First-principles data

According to MS2, orthorhombic MnFe2 (space group Cmmm) has a density of states within about 0.2 eV of the Fermi level of 0.751 states/eV per atom, a spin polarisation near the Fermi level of 32.08 % and a largest spin moment on one atom of 2.396 μB.

As measured, CuNbO3 (monoclinic, C2/m) has a band gap of 2.0 eV. At the HSE03 level, CuNbO3 (space group R-3c) shows a calculated band gap of 1.08 eV.

According to r2SCAN+D4, rhombohedral LiCu3O2 (space group R-3m) (remark: doubtful: it includes the strain energy of another functional's geometry) has a formation energy of -0.84 eV/atom.

At the HSEsol level, rhombohedral ordered Sc0.5In0.5N (space group R-3m) (-2.4% biaxial strain in the (0001) plane) shows a calculated smallest direct gap of 3.863 eV.

At the DFT (PBE) level, orthorhombic HfTi2SiO8 (space group Pmmm) (at 5 GPa) shows a volume of 10.4 Å³/atom.

According to DFT-LDA, AuGaBr4 (space group C2/m) (on the lattice of AuInBr4) (remark: doubtful: the gap is so narrow that the bands may be inverted) has a hole mass (harmonic mean over directions) of 1.822 m_e.

Experiment gives unstrained BaFI (P4/nmm) a static permittivity of 8.8. According to DFT (PBEsol), matlockite-type BaFI (space group P4/nmm) (-0.8% uniaxial strain along [100]) has a static dielectric constant of 9.7.

In experiments on InBi (P4/nmm), the volume is 29.88 Å³/atom (diffraction). At the SevenNet-l3i5 (machine-learned potential) level, cubic InBi (space group Fm-3m) shows a volume of 31.4 Å³/atom.

At the DFT (PBEsol) level, monoclinic ZrSn3O8 (space group P2) shows a volume of 12.1 Å³/atom.

According to optB88-vdW, cubic Ni2CuSn (space group Fm-3m) has a density of states within about 0.2 eV of the Fermi level of 0.567 states/eV per atom and a mean Fermi velocity of 6.020 10⁵ m/s.

According to TPSS, orthorhombic SnSi3C2Ge2 (space group Pmm2) (-1.5% uniaxial strain along [010]) has a calculated band gap of 0.00 eV.

According to r2SCAN meta-GGA, orthorhombic ZrO2 (space group Pca2_1) has an energy relative to the fluorite structure of -39.38 meV/atom.